C2S7Cl6 (P-1): calculated and measured properties

Volume. Calculations give 25.35 Å³/atom with r2SCAN+D4 and 24.63 Å³/atom with r2SCAN+rVV10. Measurements give 25.15 Å³/atom (diffraction).